Computed values

With PBEsol, we obtain for Ga4Sb3As (space group P-43m) a lattice parameter a of 6.010 Å, a density ρ of 5.500 g/cm3, a mean NN distance of 2.559 Å, a shortest Sb–X distance (X in the first shell) of 2.633 Å and a distance from Sb to its farthest first-shell neighbor of 2.633 Å.
With PBEsol, we obtain for β-HfMo2O8 (+1% biaxial strain parallel to (001)) a lattice parameter a of 11.59 Å, a lattice parameter b of 7.849 Å, a lattice parameter c of 7.395 Å, a density ρ of 5.849 g/cm3, a mean NN distance of 1.829 Å and a shortest O–X distance (X in the first shell) of 1.690 Å. Experiment gives HfMo2O8 (C2/c) a = 11.414, b = 7.91, c = 7.439 Å (powder X-ray diffraction, on the paper's own axes).
Calculations on a sheet of CdCl2 with PBEsol yield a lattice parameter a of 3.815 Å, a mean NN distance of 2.630 Å, an out-of-plane distance between the outermost atoms of 2.876 Å, a shortest Cl–X distance (X in the first shell) of 2.630 Å and a distance from Cl to its farthest first-shell neighbor of 2.630 Å.
Calculations on AgYO2 (space group No. 194) with PBEsol yield a lattice parameter a of 3.488 Å, a lattice parameter c of 12.25 Å, a density ρ of 5.887 g/cm3, a mean NN distance of 2.090 Å, a shortest Y–X distance (X in the first shell) of 2.262 Å and a distance from Y to its farthest first-shell neighbor of 2.262 Å.
Calculations on Al4Te2SeS (space group No. 6) (+0.5% biaxial strain parallel to (100)) with PBE yield a lattice parameter a of 6.121 Å, a lattice parameter b of 3.997 Å, a lattice parameter c of 9.571 Å, a density ρ of 3.363 g/cm3, a mean NN distance of 2.503 Å and a shortest Al–X distance (X in the first shell) of 2.342 Å.
With PBE+U, we obtain for Cr9Cu3O16 (space group No. 5) a lattice parameter a of 8.586 Å, a lattice parameter b of 8.273 Å, a lattice parameter c of 8.572 Å and a β (conventional cell) of 90.70 degrees.
With PBE, we obtain for LuScTa2Se8 (space group No. 8) (+3% biaxial strain parallel to (010)) a lattice parameter a of 19.88 Å, a lattice parameter b of 4.931 Å, a lattice parameter c of 7.059 Å, a density ρ of 5.834 g/cm3, a mean NN distance of 2.529 Å and a shortest Se–X distance (X in the first shell) of 2.338 Å.
With LDA, we obtain for NiSi2 (space group Fm-3m) a lattice parameter a of 5.355 Å, a density ρ of 4.968 g/cm3 and a mean NN distance of 2.319 Å. Experiment gives NiSi2 (Fm-3m) a = 5.395 Å (fluorite) and a density of 4.83 g/cm³ (cubic, 298 K).
With PBEsol, we obtain for stannite-type CuZn2GaS4 (uniaxial strain ε = +0.75% along [001]) a lattice parameter a of 5.309 Å, a lattice parameter c of 10.67 Å, a density ρ of 4.332 g/cm3, a mean NN distance of 2.290 Å, a shortest Ga–X distance (X in the first shell) of 2.291 Å and a distance from Ga to its farthest first-shell neighbor of 2.291 Å. Experimentally, unstrained CuZn2GaS4 (I-42m) has a = 5.363, c = 10.587 Å (299 K, diffraction).
Calculations on In5GaN6 (space group No. 25) (+1.5% biaxial strain parallel to (001)) with PBE yield a lattice parameter a of 3.556 Å, a lattice parameter b of 10.72 Å, a lattice parameter c of 4.868 Å, a density ρ of 6.515 g/cm3, a mean NN distance of 2.120 Å and a shortest N–X distance (X in the first shell) of 1.986 Å.
Calculations on BaNi2GeSn (space group I4mm) with PBE yield a lattice parameter a of 4.400 Å, a lattice parameter c of 11.49 Å, a density ρ of 6.659 g/cm3, a mean NN distance of 2.625 Å, a shortest Ba–X distance (X in the first shell) of 3.470 Å and a distance from Ba to its farthest first-shell neighbor of 4.400 Å.
Calculations on Tm2NiAu4In4 (space group P4/mmm) with PBE yield a lattice parameter a of 4.759 Å and a lattice parameter c of 10.66 Å.